Simulation summary

Measurements on bulk In2O3 (bixbyite, Ia-3) find a band gap of 2.9 eV (direct). According to DFT (PBEsol), the (0001) corundum-type In₂O₃ surface (7.3 Å thick layer) has a calculated E_g^dir of 1.602 eV.
At the PET-OMat-S (machine-learned potential) level, Pb substituting for Sn in VCo2Sn (Fm-3m) (1 in 8) shows a substitution energy E_sub of 1.5 eV.
At the r2SCAN meta-GGA level, the (11-20) surface of B2NP (R3m) (10.1 Å film) shows an EA of 4.8 eV.
At the DFT (PBEsol) level, a 2D sheet of HfZrSnSe₅S shows an EA of 5.3 eV.
At the r2SCAN meta-GGA level, the (1 1 0) rutile GeO₂ surface (P4₂/mnm, tetragonal) (12.5 Å thick layer) shows a γ_surf of 1.2 J m-2.
At the revPBE level, WSnS₂Se₂ (P3m1, trigonal) shows a density of states N(E) averaged over approximately E_F ± 0.4 eV of 0.238 states/eV per atom.
At the DFT (PBE) level, the (11-20) surface of RbScO2 (R-3m) (6.4 Å film) shows an EA of 1.0 eV.
At the DFT (PBEsol) level, Ti on the vanadium site in Zr₃VC₄ (zirconium vanadium carbide) (Pm-3m, cubic) (1 in every 4 substituted) shows a density of states N(E) averaged over approximately E_F ± 0.4 eV of 0.301 states/eV per atom.
At the DFT (PBE) level, O on the N site in B1 ScN (6.25% O substitution) shows a length of lattice vector a of 4.505 Å, a mean dopant-site bond length (CN = 6) of 2.290 Å and a relative change in mean atomic volume of -0.338 %.
At the r2SCAN+D3(BJ) level, As substituting for S in Janus SnSSe (P3m1) (1 in 9) (remark: doubtful: it includes the strain energy of another functional's geometry) shows a substitution energy E_sub of 2.0 eV.
According to HSE06@PBE, a 2D sheet of ordered SnS₁.₅Se₀.₅ (C2/m, monoclinic) (2-layer) has a calculated E_g^dir of 1.901 eV.
At the DFT (PBE) level, the (10-10) NiAs-type CrTe surface (10.7 Å thick layer) shows a γ_surf of 0.4 J m-2.
According to DFT (PBE), Ni2TiO4 (Fd-3m) has a maximum spin magnetic moment on a single atom of 1.539 μB.
According to PET-OMAD-S (machine-learned potential), ordered Ta₀.₅Nb₀.₅N (P-6m2, hexagonal) has a lowest zone-center optical phonon frequency (negative if imaginary) of 168.3 cm⁻¹.
At the DFT (PBE) level, the (0 1 0) BaPSe₃ surface (P2₁/c, monoclinic) (4.1 Å thick layer) shows a calculated energy band gap of 0.0 eV.
At the PET-OMat-S (machine-learned potential) level, MgNiTe₄ (magnesium nickel telluride) (P2₁/c, monoclinic) shows a cell volume per atom of 26 Å³/atom.
According to DFT (PBEsol), Li substituting for Mg in MgAg3 (I4/mmm) (1 in 8) has a density of states N(E) averaged over approximately E_F ± 0.4 eV of 0.281 states/eV per atom.
According to SCAN, Co2Ni2HfZrSi4 (C222) (remark: doubtful: it includes the strain energy of another functional's geometry) has a ΔH_mix relative to Co₄HfZrSi₄ (Cmmm) and Ni₄HfZrSi₄ (Cmmm) of 5.150 meV per atom.
At the DFT (PBEsol) level, the (0 1 0) ScVSiGe surface (Pmc2₁, orthorhombic) (15.2 Å thick layer) shows a workfunction of 4.3 eV.
At the PW91 level, the (100) surface of Ti2SiGe3 (C2) (6.5 Å film) (remark: doubtful: it includes the strain energy of another functional's geometry) shows a γ_surf of 1.4 J m-2.
In the lab, bulk ZnO (zinc blende, F-43m) shows a band gap of 3.27 eV. According to HSE06@PBE, the (1 1 0) zinc blende ZnO surface (9.8 Å thick layer) has a calculated E_g^dir of 2.699 eV.
At the DFT (PBEsol) level, a neutral vacancy on the Ge sublattice (site 9 of 9) in ordered Ge₀.₇₅Si₀.₂₅ (Cm, monoclinic) (36-atom simulation cell) shows an average outward relaxation of the first-neighbor shell around the defect of -0.275 Å and a greatest distance moved by any host atom of 0.502 Å.
Experiment gives HfGeO4 (I41/a) a volume of 10.34 Å³/atom (diffraction). At the PET-MAD-S 1.6+D3(BJ) (machine-learned potential) level, HfGeO₄ (I-4m2, tetragonal) shows a cell volume per atom of 12 Å³/atom.
According to DFT (PBEsol), a (100) slab of BaZn₂Sn₂ intermetallic (about 7 Å thick, with cesium in place of the outermost barium) has an average nearest-neighbor distance ⟨d_NN⟩ of 2.876 Å, a z_max − z_min of the atomic positions of 5.917 Å and a distance from a substituent to the closest unsubstituted atom of the slab of 3.797 Å.